Computed values

Task: estimate the vdW-DF-cx result for Tl₂SnF₂Cl₄ in C2/m (+2% equibiaxial strain in (001), other strain components zero).
Answer: directionally averaged hole effective mass (harmonic mean) 0.828 m₀

Experiment gives MgInBr3 (Pnma) a volume of 28.69 Å³/atom (diffraction).
Task: estimate the r²SCAN result for MgInBr₃ in Pnma.
Answer: volume per atom 29.3 Å³/atom

Task: estimate the HSE06 result for stannite Cu₂HgSnTe₄ (+1.5% (100) biaxial strain).
Answer: calculated minimum vertical band gap 0.261 eV

Q: What does r²SCAN+D3(BJ) give for Nb₅Se₂ in I4/mmm?
A: The electronic density of states near the Fermi level (within about 0.2 eV) is 0.687 states/eV per atom, the C11 is 255.0 GPa, the C12 is 111.9 GPa, the C13 is 36.85 GPa, the C33 is 87.69 GPa and the C44 is -44.46 GPa.

Q: What does SCAN give for RuAgF₆ in R3̄ (uniaxial [0001] strain of +2.4%) (remark: doubtful: the run may have ended in a false, metastable or unconverged electronic or spin state)?
A: The magnetic moment per atom is 0.06 μB/atom.

Q: What does HSE06+D3 give for C₁₂H₁₂N₂Po₂ in P1̄?
A: The crystallographic density Dx is 2.982 g/cc, the average nearest-neighbour interatomic distance is 1.224 Å, the unit-cell edge length a is 6.681 Å, the unit-cell parameter b is 7.870 Å, the lattice constant c is 7.824 Å and the d_avg (Po site to first-shell neighbours) is 2.221 Å.

Task: estimate the PET-OMat-S (machine-learned potential) result for In₂AlGa₂P₄As in Cm (+2.4% strain along the [100] axis, no transverse cell relaxation).
Answer: strain energy 5.294 meV/atom and uniaxial stress σ (positive in tension) 2.945 GPa

Q: What does GGA-PBEsol give for CaBi₂TiO₆ in R3 (pressure: 4 GPa)?
A: The volume per atom is 13.2 Å³/atom.

Task: estimate the SCAN result for CaScS₂ in R3̄m.
Answer: volume per atom 20.0 Å³/atom

Q: What does r²SCAN+rVV10 give for Fe₂Ir₄GaAl in P4/mmm?
A: The C13 is 223.7 GPa, the C33 is 314.6 GPa, the C44 is 145.3 GPa, the max. atomic spin moment ms is 3.419 μB, the orbital moment m_orb of the most strongly magnetic element is 0.063 μB and the Poisson's ratio (Hill) is 0.338.

Task: estimate the r²SCAN result for In₄AlAs₅ in Cm.
Answer: volume per atom 27.2 Å³/atom

Task: estimate the PET-MAD-S 1.6 (machine-learned potential) result for gamma-Ti3O5 in C2/c (-3.6% uniaxial strain along [100], other dimensions held).
Answer: strain energy 10.08 meV/atom and uniaxial stress σ (positive in tension) -8.568 GPa

Q: What does r²SCAN+rVV10 give for MgMnSn₂O₆ in R3?
A: The max. atomic spin moment ms is 4.336 μB.

Task: estimate the mBEEF result for TiRu₃ in Imm2 (constrained to the CrRu₃ lattice).
Answer: calculated band gap 0.00 eV

Task: estimate the r²SCAN+D3(BJ) result for C4H6S in C2/c.
Answer: calculated band gap 2.14 eV

Task: estimate the GGA-PBEsol result for Fe₂AgSe₂ in I4/mmm.
Answer: volume per atom 16.6 Å³/atom

Q: What does r²SCAN-L give for Nb₄Mo₃Ru in Pmmm (remark: doubtful: it includes the strain energy of another functional's geometry)?
A: The E_f is -0.20 eV/atom.

Task: estimate the MN12-SX result for MgCd2Te3 in Cm (Imm2 order).
Answer: calculated band gap 2.06 eV

Task: estimate the PBEsol+SOC result for Sr₃TiFe₂O₉ in P4/mmm (uniaxial [110] strain of +1.6%).
Answer: electronic density of states near the Fermi level (within about 0.4 eV) 0.210 states/eV per atom, max. atomic spin moment ms 2.761 μB and largest single-atom μ_orb (magnitude) 0.035 μB

Task: estimate the SevenNet-0 (machine-learned potential) result for BaRh₃Sn₂ in P6/mmm.
Answer: G_VRH 37.12 GPa, E_VRH 98.33 GPa, C11 117.9 GPa, C12 56.55 GPa, C13 86.90 GPa and C33 200.0 GPa

When unstrained HgGa2Se4 (I-4) is measured, the band gap is 1.95 eV (300 K, unpolarized, optical absorption).
Q: What does GLLB-SC give for defect chalcopyrite HgGa₂Se₄ (uniaxial [001] strain of +2%)?
A: The calculated band gap is 1.84 eV.

Task: estimate the LDA result for BaSrCo₄P₈ in P4/mmm (+3% (001) biaxial strain) (remark: doubtful).
Answer: strain energy 20.39 meV/atom

Q: What does HSE06 give for Ag₂Cr₃TaS₈ in R3̄m (120° spin structure)?
A: The magnetic moment per atom is 0.00 μB/atom.

In experiments on SiO2 (amorphous), the electron mass is 0.5 m_e (film, tunnelling effective mass, thermally grown thin oxide, Fowler-Nordheim tunnelling).
Q: What does r²SCAN give for coesite (SiO₂) (+2% (100) biaxial strain)?
A: The me* is 0.47 m₀.